According to PBEsol, BVC2 (P63mc) has a cell volume per atom of 8.8 A^3/atom.
At the PBEsol level, ZrP (Fm-3m) (at 5 GPa) shows a cell volume per atom of 17.3 A^3/atom. Experiment gives ZrP (Fm-3m) at ambient pressure a volume of 18.30 Å³/atom (diffraction).
According to PBEsol, AlB2-type ScB2 (+1% axial strain in the [11-20] direction) has a cell volume per atom of 9.9 A^3/atom. As measured, unstrained ScB2 (P6/mmm) has a volume of 10.08 Å³/atom (diffraction).
According to SevenNet-l3i5 (machine-learned potential), MgZnO2 (Fd-3m) has a cell volume per atom of 9.9 A^3/atom.
At the PBE level, rhombohedral Y3VCo8 (No. 160) shows a cell volume per atom of 14.6 A^3/atom.
According to PET-OMat-S (machine-learned potential), NiRu (P4/mmm) has a cell volume per atom of 12.3 A^3/atom.
At the r2SCAN level, C15 LaNi2 (Fd-3m) shows a cell volume per atom of 16.3 A^3/atom. Measurements on it find a volume of 16.29 Å³/atom (diffraction).
At the PBE level, Ru4GeSi3 (R3) shows a cell volume per atom of 13.7 A^3/atom.
At the PET-OMat-S (machine-learned potential) level, rhombohedral TaNbCN (No. 160) shows a cell volume per atom of 11.2 A^3/atom.
At the PBE level, tetragonal ordered PbSe0.2Te0.8 (No. 139) shows a cell volume per atom of 34.4 A^3/atom.
At the PBE level, hexagonal Ni3Cu7Sn3 (No. 173) shows a cell volume per atom of 13.8 A^3/atom.
According to PBE, orthorhombic HfSi3O8 (No. 71) has a cell volume per atom of 9.3 A^3/atom.